Simulation summary

Ba₂YAlS₅ [No. 36] / r2SCAN+rVV10 and r2SCAN / strongest Raman line: 305 cm-1 / strongest Raman line percent of area: 19 / strongest Raman line efficiency: 120 ×10⁻⁹ per cm per sr / total Raman efficiency: 650 ×10⁻⁹ per cm per sr / mean electronic permittivity: 4.85
barium platinate [No. 186] / r²SCAN / strongest Raman line: 624 cm-1 / strongest Raman line percent of area: 38 / strongest Raman line efficiency: 600 ×10⁻⁹ per cm per sr / total Raman efficiency: 1600 ×10⁻⁹ per cm per sr / mean electronic permittivity: 4.69
beta-GaS [P63/mmc] / r2SCAN+rVV10 and r2SCAN / strongest Raman line: 189 cm-1 / strongest Raman line percent of area: 58 / strongest Raman line efficiency: 2000 ×10⁻⁹ per cm per sr / total Raman efficiency: 3500 ×10⁻⁹ per cm per sr / mean electronic permittivity: 5.93; vs observed: electronic permittivity 7.2 (in the basal plane, at 295 K, by far-infrared transmission, on a single crystal)
Zn₂SnGeN₄ [No. 82] / r²SCAN / strongest Raman line: 587 cm-1 / strongest Raman line percent of area: 87 / strongest Raman line efficiency: 2200 ×10⁻⁹ per cm per sr / total Raman efficiency: 2500 ×10⁻⁹ per cm per sr / mean electronic permittivity: 6.43
TaSb₃O₈ [No. 7] / r²SCAN / strongest Raman line: 198 cm-1 / strongest Raman line percent of area: 16 / strongest Raman line efficiency: 350 ×10⁻⁹ per cm per sr / total Raman efficiency: 2200 ×10⁻⁹ per cm per sr / mean electronic permittivity: 5.02
ScNbPt₂Sn₂ [No. 31] / r²SCAN / strongest Raman line: 242 cm-1 / strongest Raman line percent of area: 15 / strongest Raman line efficiency: 3000 ×10⁻⁹ per cm per sr / total Raman efficiency: 20000 ×10⁻⁹ per cm per sr / mean electronic permittivity: 17.53
MgGeF₄ [No. 5] / r2SCAN+rVV10 and r2SCAN / strongest Raman line: 61 cm-1 / strongest Raman line percent of area: 21 / strongest Raman line efficiency: 49 ×10⁻⁹ per cm per sr / total Raman efficiency: 230 ×10⁻⁹ per cm per sr / mean electronic permittivity: 2.41
Zn₂Sc₂O₅ [No. 160] / r²SCAN / strongest Raman line: 377 cm-1 / strongest Raman line percent of area: 25 / strongest Raman line efficiency: 43 ×10⁻⁹ per cm per sr / total Raman efficiency: 170 ×10⁻⁹ per cm per sr / mean electronic permittivity: 4.10